| Crystal | Space group | System | Method | Remark | Result | experiment |
|---|---|---|---|---|---|---|
| CdSiN₂ | No. 122 | +2.4% equibiaxial strain in (001), other strain components zero | r2SCAN meta-GGA | - | conduction-band effective mass 0.29 mₑ | - |
| cubic cesium lead bromide | No. 221 | - | GW (G0W0@LDA) | - | computed lowest direct band-gap energy E_dir 2.449 eV | - |
| cubic Mn3Ga | Fm-3m | at 6 GPa | r2SCAN meta-GGA | - | total magnetic moment per atom 0.0 Bohr magnetons per atom | Mn3Ga (cubic D0_3, Fm-3m): saturation moment per atom 0.133 μB (film, 300 K, on V-buffered MgO, possible atomic disorder) |
| LiS₈ | No. 8 | external pressure of 3 GPa | PET-MAD-S 1.6 (machine-learned potential) | - | volume per atom 20 Å^3/atom | - |
| α-cristobalite germania | No. 92 | - | r2SCAN meta-GGA | - | volume per atom 15 Å^3/atom | GeO2 (P42/mnm): volume 9.23 Å³/atom (diffraction) |
| U2Cu2In | P4/mbm | - | MACE-MPA-0 (machine-learned potential) | not the ground state | elastic constant C11 56.66 GPa; elastic constant C12 133.2 GPa; elastic constant C13 58.01 GPa; elastic constant C33 150.0 GPa; elastic constant C44 47.23 GPa | - |
| CsAs₄N₃O₆ | No. 191 | shear strain of +3.6% between the [11̄00] and [112̄0] directions | PET-OMat-S (machine-learned potential) | - | strain energy per atom 2.486 meV per atom; shearing stress (τ) 1.153 GPa | - |
| Nb₂MoNi | No. 225 | - | BEEF-vdW | without LO-TO splitting | ω_max(Γ) 220 cm-1 | - |
| Tl₂CaPbBr₆ | No. 225 | - | HSE06 hybrid DFT | - | computed lowest direct band-gap energy E_dir 4.008 eV; harmonic average of the effective mass of holes over crystal directions 1.079 mₑ | - |
| BaSrZr2As4O16 | C2/m | - | revPBE0 | - | computed lowest direct band-gap energy E_dir 6.321 eV | - |
| Be₂ZnS₂Se | No. 36 | - | MACE-MPA-0 (machine-learned potential) | without LO-TO splitting | ω_max(Γ) 509 cm-1 | - |
| C₄H₁₀Se | No. 4 | external pressure of 3 GPa | optB88-vdW | - | harmonic average of the effective mass of holes over crystal directions 4.053 mₑ | - |
| Pd4HgO8 | R-3m | - | SevenNet-l3i5 (machine-learned potential) | without LO-TO splitting | ω_max(Γ) 568 cm-1 | - |
| KU₂S₆ | No. 71 | - | MACE-MPA-0 (machine-learned potential) | - | enthalpy of formation -1.2 eV atom⁻¹ | - |
| Ba₂AgAuTe₂F₂ | No. 115 | - | rSCAN | - | conduction-band effective mass 0.29 mₑ | - |
| InSe₂ | No. 1 | - | r2SCAN meta-GGA | - | elastic Debye temperature θD 134.9 K | - |
| Mo₂FeGaN | No. 123 | at the lattice parameters of Cr₂FeGaN | PBEsol+SOC | doubtful: a control may not isolate what it is meant to, or may not be quite as described | total magnetic moment per atom 0.3 Bohr magnetons per atom | - |
| Ni₄Al | No. 87 | - | r2SCAN meta-GGA | - | average DOS within approximately ±0.2 eV of the Fermi level 1.336 states/eV per atom | - |
| Ge2Bi2Se5 | - | sheet, +0.5% biaxial strain in its plane | GGA-PBEsol | - | conduction-band effective mass 0.11 mₑ | - |
| TiPd₂Al | No. 194 | - | PET-OMAD-S (machine-learned potential) | - | elastic constant C44 30.05 GPa; ν_VRH 0.358; polycrystalline longitudinal sound velocity 5.367 km/s; isotropic aggregate VS 2.520 km/s; elastic Debye temperature θD 338.4 K | - |
| VCd₃ | No. 221 | under uniaxial strain of -1.5% in the [110] direction | SCAN | not the ground state | average DOS within approximately ±0.2 eV of the Fermi level 0.641 states/eV per atom; average band velocity magnitude at EF 4.859 10⁵ m/s; spin polarization near the Fermi level 25.60 %; largest local magnetic moment (spin contribution) 2.721 Bohr magnetons | - |
| ZrSnPt₂Se₈ | No. 1 | +2% isotropic strain within the (001) plane | rev-vdW-DF2 | - | volume per atom 24 Å^3/atom | - |
| LaRuFeSi₂ | No. 119 | - | GGA-PBEsol | - | volume per atom 17 Å^3/atom | - |
| Sb₃Al₂P₃As₂ | No. 160 | - | DFT-LDA | - | average DOS within approximately ±0.2 eV of the Fermi level 0.296 states/eV per atom | - |
| B₄N₃Sb | No. 38 | - | WC | - | average DOS within approximately ±0.2 eV of the Fermi level 0.177 states/eV per atom | - |
| Hf₄ZrSe₁₀ | - | freestanding sheet, +0.75% in-plane biaxial strain | GGA-PBEsol | - | electron affinity (EA) 5.1 eV | - |
| BaCoZnAl | No. 160 | +1.5% isotropic strain within the (112̄0) plane | PBEsol+DMFT | - | maximum long-time d-shell magnetic moment in the paramagnetic phase 0.293 Bohr magnetons; highest instantaneous on-site magnetic moment of the d electrons 1.360 Bohr magnetons; quasiparticle mass enhancement 1.345 | - |
| TeAsBr | No. 12 | - | GW (G0W0@PBE) | - | computed E_gap 0.8 eV | - |
| Sn8Bi2AsP3 | Pm | - | r2SCAN meta-GGA | - | average DOS within approximately ±0.4 eV of the Fermi level 0.350 states/eV per atom | - |
| TiVGe2 | Pmm2 | -1.5% biaxial strain in the (100) plane | GGA-PBEsol | - | volume per atom 15 Å^3/atom | - |
| Ta₂CrMo | No. 123 | - | r2SCAN meta-GGA | - | volume per atom 16 Å^3/atom | - |
| SrReF6 | R-3 | - | r2SCAN meta-GGA | - | harmonic average of the effective mass of holes over crystal directions 8.752 mₑ; largest local magnetic moment (spin contribution) 2.425 Bohr magnetons | - |